Computed values

orthorhombic NaCd2ScHf2S8 [P222_1, no. 17] | r2SCAN+rVV10 | computed least direct gap: 1.29 eV
cubic Lu2Y2C3 [I2_13, no. 199] | HSE | computed least direct gap: 1.14 eV | computed band gap with spin-orbit coupling: 1.13 eV
Kurrol's salt (NaPO3) [P21/c] | HSE | computed least direct gap: 7.33 eV
orthorhombic CoCrO4 (cobaltous chromate) [Cmcm, no. 63] | r2SCAN+U | computed least direct gap: 1.78 eV
Sr3Zn2As2S2 [C2/c] | HSE | computed least direct gap: 2.39 eV
Ba2SrNiNb2O9 [P-3m1] | HSE | computed least direct gap: 4.43 eV
Zn2Al2Se5 [P21] | HSE | computed least direct gap: 2.94 eV
Li2SrAl2O2N2 [P42/m] | HSE | computed least direct gap: 5.01 eV
CeTh3O8 [Pm-3m] | HSE | computed least direct gap: 3.53 eV
orthorhombic LiMgCd3InO6 [Fdd2, no. 43] | HSE | computed least direct gap: 2.29 eV | computed band gap with spin-orbit coupling: 1.82 eV
RbY3(CN2)5 [Pnna] | HSE | computed least direct gap: 4.93 eV
orthorhombic MoB2O6 [Pmn2_1, no. 31] | HSE | computed least direct gap: 4.99 eV | density: 3.02 g/cm³ | energy above competing phases: 32 meV/atom
orthorhombic Fe3Ge2O8 [Cmce, no. 64] | HSE | computed least direct gap: 0.90 eV | density: 5.18 g/cm³ | energy above competing phases: 34 meV/atom
trigonal ScGaS3 [P3c1, no. 158] | HSE | computed least direct gap: 2.25 eV
tetragonal K3BP2 [P4/mbm, no. 127] | HSE | computed least direct gap: 1.76 eV
CuZnScO3 [R3m] | HSE | computed least direct gap: 3.91 eV
SrAu2O4 [P42/mmc] | HSE | computed least direct gap: 3.11 eV
monoclinic Ta2O5 (ditantalum pentoxide) [C2/m, no. 12] | HSE | computed least direct gap: 4.15 eV; vs lab value: Ta2O5 (Amm2): band gap 4.0 eV (powder, diffuse reflectance)
HfSnS3 [Pnma] | HSE | computed least direct gap: 1.38 eV | computed band gap with spin-orbit coupling: 1.30 eV
tetragonal LiGaTi2N4 [I-4, no. 82] | HSE | computed least direct gap: 3.51 eV | computed band gap with spin-orbit coupling: 3.11 eV | density: 4.06 g/cm³ | energy above competing phases: 172 meV/atom
monoclinic Li2GaBS4 [Pc, no. 7] | HSE | computed least direct gap: 4.38 eV | computed band gap with spin-orbit coupling: 4.36 eV | density: 2.66 g/cm³ | energy above competing phases: 21 meV/atom
rhombohedral CsAsF6 (caesium hexafluoroarsenate) [R-3m, no. 166] | r²SCAN | computed least direct gap: 6.81 eV
orthorhombic MgAlO(BO3) [Pnma, no. 62] | HSE | computed least direct gap: 6.49 eV